ordered Ge0.5Si0.5C (P-4m2), external pressure of 2 GPa
functional: PET-OMAD-S (machine-learned potential)
volume: 11 A^3/atom

Y2ScInN4 (I4/mmm), at 3 GPa
functional: PET-OMAD-S (machine-learned potential)
volume: 13 A^3/atom

ordered W0.75Mo0.25S0.75Se1.25 (P3m1), external pressure of 4.5 GPa
functional: GFN1-xTB (tight binding)
volume: 17 A^3/atom

cubic zinc telluride, biaxially strained by +1.5% in the (111) plane
functional: r2SCAN
volume: 29 A^3/atom
measured: unstrained ZnTe (F-43m): volume 28.22 Å³/atom (diffraction)

ordered Ga0.25Al0.75Sb0.25As0.75 (R3m), -2.4% [1-100] uniaxial strain
functional: GFN1-xTB (tight binding)
volume: 23 A^3/atom

Sr3SeTe2 (P-3m1)
functional: LDA
volume: 33 A^3/atom

hexagonal nickel nitride
functional: PET-OMAD-S (machine-learned potential)
volume: 9 A^3/atom

Hf2PbGeO8 (Cmmm)
functional: PET-MAD-S 1.6 (machine-learned potential)
volume: 12 A^3/atom

ordered In0.8Ga0.2P0.6Sb0.4 (R3m)
functional: PET-OMAD-S (machine-learned potential)
volume: 28 A^3/atom

Ti2Ru (I4/mmm)
functional: PET-OMAD-S (machine-learned potential)
volume: 15 A^3/atom

RbGaBrCl2 (P1)
functional: PET-OMat-S (machine-learned potential)
volume: 37 A^3/atom

AgHg2InSe4 (I-42m), biaxially strained by -2% in the (001) plane
functional: r2SCAN
volume: 29 A^3/atom

Al2BP2As (I-4m2), biaxially strained by -0.8% in the (001) plane
functional: PET-OMat-S (machine-learned potential)
volume: 18 A^3/atom

Cu2CdSnSe2Te2 (Fmm2)
functional: PET-OMAD-S (machine-learned potential)
volume: 27 A^3/atom

CsNaCdO2 (C2/m)
functional: PBEsol
volume: 19 A^3/atom

In3Al2P2As3 (R3m)
functional: LDA
volume: 24 A^3/atom